Relaxed structures from a DFT study of W on Hf's site in HfSiO4 (I41/amd)

They can include metastable forms and reference structures, such as a clean host or a free molecule. Learned potentials proposed many of the starting structures, and made any amorphous part.

A periodic cell (Hf41O168Si42W, charge -4), relaxed in r2SCAN with forces of up to 0.14 eV/Å left:
252
Lattice="-13.1625 0 5.9708 -6.5812 -13.1625 0 3.2906 3.2906 14.927" pbc="T T T"
O -4.506 -8.181 0.352
Si -3.294 -4.948 0.747
O -6.582 -10.399 1.147
O -6.577 -12.827 1.24
O -9.872 -12.738 1.836
O -3.283 -6.148 1.848
O -3.307 -3.725 1.826
Si -6.581 -11.545 2.248
Hf -3.294 -1.653 2.245
Si -6.58 -4.958 2.266
O -1.222 -1.684 2.67
O -5.352 -1.644 2.669
O -7.913 -8.241 2.854
O -5.261 -8.237 2.852
O -11.953 -11.54 3.318
O -7.797 -11.542 3.348
O -7.799 -4.964 3.354
O -5.362 -4.964 3.354
Hf -9.871 -11.518 3.736
Si -6.587 -8.241 3.729
Hf -9.874 -4.954 3.736
Hf -3.289 -4.952 3.74
Si -6.581 -1.657 3.727
O -9.876 -2.873 4.145
O -9.94 -9.47 4.182
O -9.939 -7.002 4.182
O -3.232 -7.001 4.182
O -3.289 -2.873 4.154
O -3.286 -0.437 4.151
O -13.161 -9.45 4.805
O -6.584 -9.456 4.849
O -13.157 -7.018 4.809
O -6.582 -2.873 4.809
O -6.584 -0.438 4.812
O 0.003 -0.444 4.813
O -6.587 -7.026 4.854
Hf -13.167 -11.522 5.216
Hf -6.583 -11.514 5.226
Si -9.903 -8.235 5.234
Hf -6.58 -4.964 5.231
Hf -13.177 -4.942 5.215
Si -9.871 -1.653 5.22
Si -3.285 -1.654 5.234
O -17.644 -11.554 5.629
O -15.226 -11.512 5.648
O -11.097 -11.538 5.642
O -8.661 -11.521 5.646
O -4.5 -4.951 5.648
O -11.099 -4.932 5.647
O -2.062 -4.939 5.645
O -8.663 -4.944 5.652
O -15.245 -8.22 6.27
O -11.11 -8.235 6.328
O -8.678 -8.236 6.309
O -4.5 -8.235 6.309
O -11.081 -1.661 6.307
O -8.654 -1.653 6.295
O -4.513 -1.649 6.294
O -2.059 -1.65 6.296
Si -16.449 -11.522 6.721
Si -9.88 -11.521 6.721
Hf -13.195 -8.23 6.718
Hf -6.588 -8.234 6.703
Si -9.883 -4.946 6.724
Si -3.281 -4.941 6.728
Hf -13.162 -1.653 6.713
Hf -6.575 -1.653 6.71
O -13.155 -10.304 7.124
O -6.595 -10.303 7.14
O -13.164 -6.162 7.135
O -6.586 -6.158 7.14
O -13.156 -3.73 7.132
O -6.579 -3.727 7.122
O -6.598 0.427 7.128
O 0.014 0.429 7.132
O -16.463 -10.311 7.803
O -9.882 -10.306 7.796
O -9.879 -6.161 7.804
O -3.282 -6.165 7.795
O -9.875 -3.729 7.802
O -3.283 -3.718 7.778
O -9.865 0.419 7.797
O -3.293 0.425 7.789
Si -13.169 -11.517 8.206
Hf -16.53 -8.233 8.218
Hf -9.887 -8.248 8.218
Hf -3.29 -8.224 8.225
Si -13.157 -4.944 8.211
Si -6.581 -4.935 8.209
Hf -9.875 -1.654 8.207
Si 0 1.644 8.214
Hf -3.284 -1.649 8.254
O -14.392 -8.236 8.61
O -11.958 -8.232 8.636
O -7.807 -8.228 8.62
O -5.372 -8.233 8.621
O -11.937 -1.681 8.638
O -7.813 -1.681 8.598
O -5.393 -1.617 8.601
O -1.177 -1.62 8.602
O -18.529 -11.541 9.319
O -14.39 -11.488 9.274
O -11.955 -11.526 9.288
O -14.37 -4.933 9.293
O -11.94 -4.947 9.292
O -7.799 -4.931 9.28
O -5.36 -4.935 9.272
O -1.214 1.631 9.292
O 1.225 1.673 9.28
Hf -16.457 -11.511 9.708
Si -13.187 -8.233 9.698
Si -6.59 -8.229 9.7
Hf -9.855 -4.946 9.714
Si -13.161 -1.662 9.706
Si -6.602 -1.629 9.688
Si 0.032 -1.627 9.69
Hf -3.292 1.569 9.726
Hf -3.283 -4.935 9.755
O -3.289 -2.824 10.021
O -9.872 -9.455 10.114
O -9.871 -7.02 10.118
O -3.287 -7.046 10.091
O -9.861 -2.867 10.118
O -3.279 -0.466 10.074
O -9.867 -0.433 10.11
O -16.403 -9.464 10.15
O -6.728 -0.385 10.716
O 0.131 -0.387 10.728
O -13.177 -9.444 10.785
O -6.595 -9.449 10.773
O -13.176 -7.015 10.779
O -6.594 -7.012 10.775
O -13.153 -2.876 10.787
O -6.56 -2.844 10.763
Si -16.44 -8.233 11.206
Si -9.868 -8.243 11.195
Si -3.291 -8.232 11.207
Hf -13.156 -4.942 11.196
Hf -6.514 -4.931 11.198
Si -9.858 -1.646 11.195
Hf -6.581 1.639 11.193
Hf -0.005 1.646 11.202
Si -3.303 -1.715 11.296
O -17.669 -11.522 11.621
O -15.24 -11.513 11.609
O -4.5 -5.04 11.563
O -2.075 -4.999 11.566
O -11.077 -4.944 11.611
O -8.645 -4.945 11.605
O -2.078 1.642 11.61
O -4.51 1.653 11.609
O 2.083 1.664 11.607
O -1.935 -1.261 12.132
O -4.662 -1.193 12.099
O -4.528 -8.267 12.25
O -15.229 -8.23 12.295
O -11.092 -8.222 12.266
O -8.652 -8.223 12.273
O -11.083 -1.647 12.263
O -8.653 -1.644 12.279
O -3.36 -3.028 12.415
Hf -13.16 -8.228 12.69
Hf -6.565 -8.214 12.69
Si -9.854 -4.945 12.689
Hf -13.155 -1.647 12.688
Hf -6.523 -1.603 12.663
Hf -0.048 -1.606 12.665
Si -9.868 1.644 12.694
Si -3.294 1.617 12.707
Si -3.294 -4.668 12.752
O -13.162 -10.286 13.11
O -6.592 -10.289 13.105
O -13.149 -6.154 13.096
O -6.565 -6.145 13.109
O -13.148 -3.725 13.094
O -6.554 -3.705 13.068
O -6.643 0.458 13.1
O 0.056 0.455 13.103
O -9.875 -10.27 13.734
O -3.282 -6.27 13.675
O -16.446 -10.303 13.771
O -9.868 -6.159 13.769
O -9.861 -3.724 13.762
O -9.87 0.427 13.77
O -3.289 0.477 13.841
Hf -9.867 -8.243 14.182
Hf -3.291 -8.171 14.244
Si -13.144 -4.937 14.179
Si -6.55 -4.906 14.17
Hf -3.282 -2.017 14.202
Hf -9.844 -1.653 14.172
Si -6.595 1.658 14.185
Si 0.01 1.66 14.186
O -5.389 -8.256 14.59
O -14.369 -8.228 14.599
O -11.944 -8.222 14.592
O -7.807 -8.22 14.607
O -11.919 -1.665 14.572
O -5.359 -1.69 14.582
O -1.209 -1.69 14.589
O -7.796 -1.639 14.613
W -3.287 -4.671 15.03
O -14.367 -4.94 15.241
O -7.79 -4.926 15.231
O -11.929 -4.935 15.252
O -5.362 -4.894 15.28
O 1.22 1.648 15.273
O -7.807 1.658 15.269
O -5.384 1.655 15.267
O -1.199 1.66 15.272
Hf -3.29 1.575 15.642
Si -13.154 -8.226 15.678
Si -6.586 -8.23 15.681
Hf -9.853 -4.944 15.682
Si -6.564 -1.657 15.67
Hf -9.875 1.648 15.682
O -16.45 -9.454 16.087
O -9.877 -9.462 16.079
O -9.874 -7.023 16.093
O -9.865 -2.862 16.083
O -9.87 -0.428 16.088
O -3.287 -2.919 16.164
O -3.287 -0.422 16.181
O -13.168 -2.844 16.733
O -6.558 -0.432 16.747
O -13.151 -9.447 16.75
O -13.147 -7.012 16.755
O -6.584 -7.021 16.766
O -6.577 -2.856 16.773
Si -9.878 -8.252 17.161
Hf -13.21 -4.927 17.166
Hf -6.515 -4.943 17.174
Si -9.874 -1.647 17.165
Hf -6.574 1.643 17.166
O -11.09 -4.939 17.579
O -8.654 -4.944 17.567
O -8.651 1.639 17.587
O -4.516 1.644 17.593
O -15.216 -8.27 18.221
O -11.09 -8.241 18.248
O -11.082 -1.652 18.249
O -8.653 -1.643 18.241
Si -9.869 -4.942 18.648
Hf -13.182 -8.219 18.663
Si -9.87 1.653 18.667
O -13.18 -3.705 19.039
O -13.181 -6.148 19.078
O -6.575 2.853 19.07
O -9.874 0.417 19.729
O -9.868 2.848 19.76
Si -13.194 -4.908 20.136
O -11.934 -1.64 20.586

A periodic cell (Hf41O168Si42W, charge -3, atomic moments summing to 1 μB), relaxed in r2SCAN with forces of up to 0.11 eV/Å left:
252
Lattice="-13.1625 0 5.9708 -6.5812 -13.1625 0 3.2906 3.2906 14.927" pbc="T T T"
O -4.515 -8.225 0.404
Si -3.284 -4.925 0.744
O -6.581 -10.361 1.097
O -6.579 -12.766 1.206
W -6.584 -8.227 1.364
O -9.869 -12.748 1.813
O -3.25 -6.122 1.837
O -3.29 -3.703 1.817
Si -6.58 -11.499 2.235
Si -6.581 -4.953 2.238
Hf -3.289 -1.643 2.239
O -1.218 -1.652 2.655
O -5.36 -1.634 2.654
O -8.191 -8.227 3.002
O -4.976 -8.223 3.005
O -11.962 -11.548 3.317
O -7.803 -11.5 3.319
O -7.804 -4.951 3.321
O -5.358 -4.953 3.322
Si -6.583 -8.226 3.601
Hf -9.881 -11.497 3.725
Hf -9.881 -4.959 3.729
Hf -3.281 -4.955 3.732
Si -6.58 -1.655 3.728
O -9.875 -2.866 4.138
O -3.288 -2.863 4.144
O -3.289 -0.427 4.142
O -10.073 -9.487 4.206
O -10.073 -6.968 4.208
O -3.088 -6.965 4.212
O -13.162 -9.448 4.802
O -6.58 -9.425 4.818
O -13.161 -7.004 4.803
O -6.582 -7.027 4.818
O -6.578 -2.872 4.804
O -6.588 -0.44 4.812
O 0 -0.418 4.805
Hf -13.163 -11.522 5.217
Hf -6.581 -11.462 5.202
Si -9.936 -8.228 5.214
Hf -6.581 -4.99 5.204
Hf -13.164 -4.927 5.22
Si -9.872 -1.653 5.219
Si -3.289 -1.645 5.218
O -17.653 -11.536 5.625
O -15.229 -11.523 5.633
O -8.662 -11.507 5.63
O -8.664 -4.944 5.632
O -4.496 -4.943 5.635
O -11.105 -11.564 5.651
O -11.104 -4.888 5.654
O -2.051 -4.888 5.659
O -15.218 -8.224 6.234
O -11.112 -8.228 6.35
O -8.69 -8.227 6.271
O -4.469 -8.226 6.277
O -11.085 -1.654 6.302
O -8.655 -1.655 6.297
O -4.505 -1.646 6.3
O -2.072 -1.644 6.3
Hf -6.579 -8.226 6.626
Si -16.447 -11.526 6.713
Si -9.875 -11.523 6.709
Hf -13.174 -8.225 6.712
Si -9.875 -4.929 6.714
Si -3.283 -4.929 6.717
Hf -6.582 -1.66 6.704
Hf -13.164 -1.622 6.708
O -13.158 -10.309 7.126
O -6.58 -10.298 7.121
O -6.584 -6.155 7.119
O -13.159 -6.143 7.129
O -13.169 -3.708 7.126
O -6.584 -3.722 7.124
O -6.588 0.417 7.129
O 0.004 0.432 7.127
O -16.415 -10.329 7.807
O -9.874 -10.309 7.792
O -9.875 -6.145 7.794
O -3.28 -6.147 7.793
O -9.858 -3.716 7.8
O -3.299 -3.712 7.796
O -9.868 0.412 7.785
O -3.279 0.425 7.789
Si -13.158 -11.526 8.204
Si -6.578 -11.512 8.199
Hf -16.399 -8.225 8.189
Hf -9.862 -8.227 8.186
Hf -3.289 -8.226 8.197
Si -13.156 -4.923 8.204
Si -6.584 -4.941 8.198
Hf -9.873 -1.643 8.207
Hf -3.289 -1.645 8.211
O -14.316 -8.228 8.595
O -7.799 -8.224 8.595
O -5.356 -8.228 8.599
O -11.938 -1.655 8.627
O -7.798 -1.655 8.616
O -5.366 -1.648 8.616
O -1.212 -1.642 8.615
O -11.908 -8.227 8.651
O -18.52 -11.502 9.291
O -14.363 -11.536 9.294
O -11.938 -11.519 9.28
O -14.36 -4.91 9.297
O -11.936 -4.928 9.281
O -7.797 -4.939 9.282
O -5.365 -4.939 9.27
O -1.214 1.645 9.279
O 1.22 1.651 9.279
Hf -16.444 -11.494 9.7
Hf -9.867 -11.517 9.694
Si -13.134 -8.227 9.707
Si -6.579 -8.228 9.669
Hf -9.862 -4.937 9.699
Hf -3.291 -4.937 9.712
Si -13.16 -1.634 9.699
Si -6.582 -1.649 9.696
Si 0.004 -1.64 9.696
O -9.853 -9.447 10.113
O -9.855 -7.007 10.114
O -3.289 -7.022 10.104
O -9.866 -2.862 10.117
O -3.289 -2.847 10.107
O -9.862 -0.428 10.109
O -3.29 -0.421 10.091
O -16.254 -9.485 10.182
O -13.151 -9.445 10.787
O -6.595 -9.447 10.752
O -13.15 -7.008 10.786
O -6.581 -7.015 10.76
O -6.584 -2.866 10.773
O -13.151 -2.849 10.783
O -6.588 -0.431 10.77
O 0.016 -0.418 10.764
Si -16.389 -8.225 11.189
Si -9.859 -8.228 11.187
Si -3.288 -8.243 11.183
Hf -13.158 -4.927 11.19
Hf -6.558 -4.942 11.197
Si -9.864 -1.64 11.19
Si -3.29 -1.628 11.189
Hf -6.579 1.638 11.192
Hf 0.002 1.65 11.188
O -15.217 -11.563 11.624
O -17.659 -11.513 11.602
O -11.081 -4.935 11.597
O -8.648 -4.937 11.61
O -4.508 -4.935 11.556
O -2.083 -4.936 11.556
O -4.502 1.636 11.602
O -2.074 1.634 11.601
O 2.077 1.658 11.6
O -4.526 -8.294 12.226
O -4.527 -1.581 12.233
O -2.053 -1.576 12.233
O -15.207 -8.227 12.322
O -11.077 -8.231 12.265
O -8.646 -8.224 12.268
O -11.082 -1.635 12.267
O -8.651 -1.648 12.272
Hf -13.153 -8.225 12.696
Hf -6.564 -8.222 12.675
Si -9.868 -4.938 12.683
Si -3.295 -4.935 12.681
Hf -6.565 -1.654 12.687
Hf -13.159 -1.629 12.675
Hf -0.014 -1.649 12.688
Si -9.866 1.636 12.682
Si -3.288 1.628 12.688
O -13.153 -10.303 13.102
O -6.59 -10.303 13.086
O -6.544 -6.152 13.091
O -13.149 -6.146 13.097
O -13.142 -3.709 13.096
O -6.545 -3.724 13.096
O -6.579 0.429 13.096
O 0.011 0.435 13.091
O -3.294 -6.269 13.545
O -3.292 -3.603 13.546
O -9.871 -10.301 13.75
O -16.443 -10.309 13.758
O -9.891 -6.16 13.755
O -9.891 -3.716 13.754
O -9.88 0.423 13.767
O -3.29 0.427 13.778
Hf -9.864 -8.234 14.172
Hf -3.291 -8.155 14.179
Si -13.154 -4.927 14.174
Si -6.525 -4.939 14.198
Hf -3.29 -1.717 14.183
Hf -9.87 -1.649 14.176
Si -6.578 1.642 14.178
Si 0.001 1.648 14.173
O -14.368 -8.226 14.605
O -11.94 -8.225 14.588
O -7.805 -8.232 14.586
O -5.381 -8.244 14.574
O -11.944 -1.641 14.585
O -7.807 -1.64 14.59
O -5.382 -1.631 14.58
O -1.2 -1.625 14.582
O -14.378 -4.928 15.238
O -7.833 -4.938 15.182
O -11.946 -4.933 15.257
O -5.37 -4.939 15.324
O -7.798 1.643 15.253
O -5.365 1.647 15.258
O 1.215 1.648 15.253
O -1.216 1.651 15.251
Si -13.152 -8.227 15.677
Si -6.585 -8.236 15.665
Hf -9.874 -4.94 15.666
Si -6.587 -1.637 15.669
Hf -9.87 1.649 15.666
Hf -3.288 1.622 15.666
O -3.29 -2.801 16.027
O -16.449 -9.452 16.058
O -9.878 -9.449 16.074
O -9.881 -7.018 16.08
O -9.882 -2.856 16.078
O -9.879 -0.426 16.083
O -3.289 -0.396 16.133
O -13.14 -9.449 16.745
O -13.164 -2.856 16.744
O -6.582 -0.412 16.74
O -13.154 -7.009 16.751
O -6.621 -7.038 16.758
O -6.622 -2.835 16.761
Hf -6.641 -4.937 17.142
Si -9.881 -8.238 17.158
Hf -13.193 -4.933 17.174
Si -9.882 -1.642 17.162
Hf -6.577 1.644 17.168
O -8.725 -4.936 17.541
O -11.133 -4.934 17.593
O -8.656 1.654 17.574
O -4.509 1.652 17.581
O -15.214 -8.292 18.201
O -11.096 -8.228 18.239
O -11.1 -1.65 18.237
O -8.672 -1.621 18.245
Hf -13.176 -8.221 18.662
Si -9.907 -4.935 18.656
Si -9.872 1.663 18.66
O -13.215 -6.151 19.074
O -13.216 -3.719 19.072
O -6.576 2.855 19.069
O -9.881 0.434 19.725
O -9.87 2.866 19.748
Si -13.233 -4.934 20.174
O -11.94 -1.638 20.559

A periodic cell (Hf41O168Si42W, charge -1, atomic moments summing to 2.8 μB), relaxed in r2SCAN:
252
Lattice="-13.1625 0 5.9708 -6.5812 -13.1625 0 3.2906 3.2906 14.927" pbc="T T T"
O -4.514 -8.227 0.363
Si -3.293 -4.937 0.744
O -6.581 -10.335 1.139
O -6.58 -12.758 1.18
O -9.867 -12.734 1.825
O -3.289 -6.147 1.832
O -3.294 -3.72 1.826
Si -6.581 -11.527 2.237
Si -6.581 -4.925 2.238
Hf -3.29 -1.646 2.237
O -1.218 -1.653 2.655
O -5.36 -1.636 2.656
O -7.855 -8.227 2.785
O -5.312 -8.227 2.786
O -11.948 -11.52 3.318
O -7.794 -11.513 3.328
O -7.794 -4.939 3.329
O -5.368 -4.94 3.329
Hf -9.871 -11.514 3.731
Hf -9.871 -4.939 3.732
Hf -3.293 -4.938 3.734
Si -6.58 -1.64 3.729
Si -6.584 -8.227 3.808
O -9.871 -2.864 4.145
O -3.29 -2.862 4.145
O -3.288 -0.427 4.146
O -9.902 -9.448 4.156
O -9.902 -7.004 4.156
O -3.263 -7.005 4.157
O -13.162 -9.441 4.808
O -13.162 -7.009 4.808
O -6.58 -2.856 4.81
O -6.582 -0.426 4.812
O 0 -0.434 4.811
O -6.584 -9.451 4.862
O -6.583 -7.003 4.861
Hf -13.166 -11.514 5.221
Hf -6.582 -11.525 5.232
Si -9.884 -8.226 5.227
Hf -13.166 -4.932 5.223
Hf -6.58 -4.928 5.233
Si -9.87 -1.646 5.222
Si -3.289 -1.645 5.223
O -17.662 -11.526 5.626
O -15.233 -11.514 5.641
O -11.092 -11.518 5.638
O -8.657 -11.516 5.64
O -11.092 -4.931 5.641
O -8.657 -4.934 5.642
O -4.505 -4.934 5.643
O -2.071 -4.931 5.641
O -15.243 -8.226 6.291
O -11.095 -8.226 6.314
O -8.663 -8.226 6.306
O -4.504 -8.228 6.306
O -11.083 -1.649 6.304
O -8.653 -1.644 6.302
O -4.507 -1.643 6.301
O -2.072 -1.645 6.302
Si -16.456 -11.516 6.714
Si -9.875 -11.516 6.716
Hf -13.173 -8.224 6.71
Hf -6.582 -8.225 6.747
Si -9.875 -4.935 6.719
Si -3.288 -4.935 6.722
Hf -13.162 -1.635 6.709
Hf -6.58 -1.641 6.716
O -13.164 -10.297 7.129
O -6.584 -10.305 7.147
O -13.163 -6.152 7.131
O -6.586 -6.148 7.145
O -13.162 -3.718 7.129
O -6.585 -3.715 7.129
O -6.582 0.432 7.13
O 0.002 0.424 7.131
O -16.453 -10.306 7.802
O -9.873 -10.3 7.797
O -9.875 -6.151 7.798
O -3.289 -6.155 7.796
O -9.872 -3.719 7.799
O -3.288 -3.716 7.796
O -9.875 0.429 7.795
O -3.292 0.429 7.791
Si -13.164 -11.514 8.209
Hf -16.445 -8.226 8.2
Hf -9.877 -8.226 8.21
Hf -3.287 -8.226 8.212
Si -13.162 -4.933 8.208
Si -6.584 -4.928 8.214
Hf -9.873 -1.644 8.209
Hf -3.289 -1.646 8.211
Si 0 1.637 8.216
O -14.377 -8.228 8.614
O -11.947 -8.226 8.626
O -7.801 -8.225 8.627
O -5.369 -8.229 8.627
O -11.942 -1.653 8.626
O -7.799 -1.645 8.619
O -5.368 -1.642 8.619
O -1.211 -1.645 8.619
O -18.531 -11.514 9.299
O -14.38 -11.515 9.288
O -11.947 -11.513 9.287
O -14.377 -4.934 9.289
O -11.945 -4.936 9.289
O -7.8 -4.928 9.292
O -5.365 -4.927 9.282
O -1.218 1.635 9.291
O 1.218 1.638 9.292
Hf -16.456 -11.514 9.703
Si -13.165 -8.228 9.701
Si -6.585 -8.228 9.709
Hf -9.867 -4.935 9.706
Hf -3.289 -4.936 9.714
Si -13.162 -1.65 9.7
Si -6.583 -1.643 9.7
Si 0.005 -1.646 9.701
Hf -3.29 1.644 9.702
O -16.427 -9.449 10.127
O -9.871 -9.442 10.115
O -9.87 -7.01 10.117
O -3.29 -7.025 10.11
O -9.869 -2.861 10.116
O -3.289 -2.847 10.109
O -9.869 -0.428 10.115
O -3.292 -0.422 10.095
O -6.596 -9.451 10.777
O -13.166 -9.444 10.781
O -13.166 -7.011 10.779
O -6.584 -7.011 10.783
O -13.16 -2.865 10.781
O -6.584 -2.857 10.78
O -6.594 -0.422 10.773
O 0.015 -0.427 10.775
Si -16.445 -8.227 11.199
Si -9.868 -8.227 11.196
Si -3.29 -8.244 11.19
Hf -13.162 -4.938 11.193
Hf -6.561 -4.934 11.199
Si -9.867 -1.644 11.195
Si -3.29 -1.629 11.19
Hf -6.581 1.642 11.195
Hf 0.001 1.642 11.199
O -17.67 -11.523 11.611
O -15.236 -11.523 11.608
O -11.085 -4.937 11.607
O -8.651 -4.937 11.609
O -4.505 -4.935 11.568
O -2.074 -4.936 11.565
O -4.507 1.643 11.606
O -2.076 1.641 11.606
O 2.077 1.65 11.607
O -4.522 -8.287 12.244
O -4.522 -1.588 12.245
O -2.058 -1.587 12.245
O -15.233 -8.228 12.283
O -11.088 -8.227 12.271
O -8.653 -8.227 12.276
O -11.086 -1.646 12.272
O -8.653 -1.645 12.276
Hf -13.161 -8.228 12.689
Hf -6.57 -8.225 12.69
Si -9.867 -4.938 12.687
Si -3.289 -4.936 12.679
Hf -13.16 -1.651 12.687
Hf -6.57 -1.648 12.687
Hf -0.01 -1.65 12.686
Si -9.87 1.641 12.687
Si -3.291 1.635 12.69
O -13.161 -10.301 13.101
O -6.589 -10.303 13.1
O -13.155 -6.154 13.095
O -6.565 -6.15 13.1
O -13.154 -3.722 13.096
O -6.566 -3.722 13.099
O -6.588 0.43 13.096
O 0.009 0.429 13.098
O -3.289 -6.256 13.579
O -3.288 -3.617 13.581
O -16.452 -10.304 13.762
O -9.872 -10.301 13.761
O -9.872 -6.155 13.765
O -9.872 -3.721 13.765
O -9.87 0.425 13.767
O -3.291 0.428 13.775
Hf -9.867 -8.231 14.18
Hf -3.29 -8.18 14.166
Si -13.156 -4.938 14.177
Si -6.546 -4.936 14.191
Hf -3.289 -1.692 14.167
Hf -9.867 -1.648 14.181
Si -6.582 1.643 14.179
Si 0 1.644 14.179
O -14.373 -8.23 14.593
O -11.943 -8.226 14.589
O -7.799 -8.225 14.597
O -5.37 -8.236 14.584
O -11.942 -1.649 14.589
O -7.799 -1.649 14.597
O -5.37 -1.637 14.584
O -1.209 -1.637 14.583
O -14.376 -4.937 15.246
O -7.795 -4.936 15.249
O -11.941 -4.938 15.256
O -5.36 -4.935 15.291
O -7.798 1.642 15.258
O -5.367 1.644 15.258
O -1.214 1.647 15.26
O 1.215 1.641 15.261
Si -13.156 -8.229 15.672
Si -6.577 -8.226 15.671
Hf -9.869 -4.939 15.669
Si -6.577 -1.646 15.671
Hf -9.871 1.644 15.673
Hf -3.29 1.634 15.666
W -3.292 -4.936 16.005
O -16.451 -9.451 16.066
O -9.873 -9.444 16.084
O -9.872 -7.012 16.086
O -9.872 -2.864 16.086
O -3.29 -2.827 16.068
O -9.873 -0.432 16.086
O -3.289 -0.405 16.107
O -13.147 -9.449 16.745
O -13.157 -7.013 16.75
O -13.158 -2.862 16.749
O -6.583 -7.015 16.759
O -6.583 -2.857 16.759
O -6.578 -0.429 16.752
Si -9.874 -8.23 17.165
Hf -13.18 -4.937 17.165
Hf -6.595 -4.936 17.157
Si -9.874 -1.647 17.167
Hf -6.579 1.645 17.165
O -11.093 -4.935 17.577
O -8.662 -4.936 17.572
O -8.653 1.645 17.578
O -4.507 1.65 17.58
O -15.221 -8.286 18.216
O -11.089 -8.227 18.246
O -11.09 -1.648 18.246
O -8.656 -1.644 18.245
Hf -13.172 -8.225 18.657
Si -9.879 -4.934 18.654
Si -9.87 1.655 18.661
O -13.178 -6.151 19.069
O -13.179 -3.722 19.069
O -6.573 2.858 19.069
O -9.872 0.428 19.733
O -9.87 2.861 19.747
Si -13.201 -4.936 20.16
O -11.943 -1.648 20.568
